Simulation summary

According to MACE-MPA-0 (machine-learned potential), BaAl2SiSe6 in P1 (+2.4% biaxial strain in the (010) plane) has a volume per atom of 28 Å³/atom. According to GAM, Ag<sub>4</sub>Al in Immm (under 15 GPa) has a volume per atom of 16 Å³/atom. When CdGeP2 (I-42d) is measured, the volume is 22.15 Å³/atom (diffraction). According to r²SCAN-L, chalcopyrite cadmium germanium diphosphide has a volume per atom of 23 Å³/atom. At the r2SCAN level, YAgZn2 in Fm-3m shows a volume per atom of 18 Å³/atom.